Simulation summary

Within r²SCAN, ScVTa2O8 in P2 (+3% biaxial strain in the (001) plane) is found to have a maximum local spin moment of 1.840 μ_B, a strain energy per atom of 19.87 meV/atom and an average in-plane normal stress (+ tensile, − compressive) of 9.271 GPa. Within MGGAC, V3Cr5 in Cmmm is found to have a D(E) averaged from about 0.2 eV below to about 0.2 eV above EF of 0.583 states/eV per atom. Within TASK, Mg3BN3 in P4/mmm ((001) in-plane biaxial strain of +1%) is found to have an absorption edge at α = 10 μm⁻¹ of 4.498 eV, a 589 nm reflectivity of 12.06 %, a refractive index n (λ = 589 nm) of 2.062, a k (589 nm) of 0.057, a refractive index n (λ = 193 nm) of 2.224 and a k (193 nm) of 0.415. Within r²SCAN+D3(BJ), AsS2 in P21 is found to have a volume per atom of 22.6 Å³ per atom. Within GGA-PBEsol, AmO2 in I41/amd is found to have a maximum local spin moment of 5.254 μ_B. C4H3BrN2 in P21/c was studied in r²SCAN+D4, where its volume per atom equals 12.3 Å³ per atom. Experiment gives C4H3BrN2 (P21/c) a volume of 12.61 Å³/atom (193 K, diffraction). Within HSE, AgCdAlTe3 in Cm (-0.8% biaxial strain in the (001) plane) is found to have an a-axis lattice constant of 14.81 angstrom, a b lattice parameter of 4.417 angstrom, a c-axis lattice parameter of 6.533 angstrom, a density of 5.431 g cm⁻³, an average nearest-neighbour interatomic distance of 2.671 angstrom and a shortest Cd nearest-neighbour distance of 2.801 angstrom. Within r²SCAN, Hf3GeO in Cmcm (-1.2% axial strain in the [100] direction) is found to have a 589 nm reflectivity of 49.21 %, a refractive index n (λ = 589 nm) of 3.136, a k (589 nm) of 2.755, a refractive index n (λ = 193 nm) of 1.867 and a k (193 nm) of 1.839.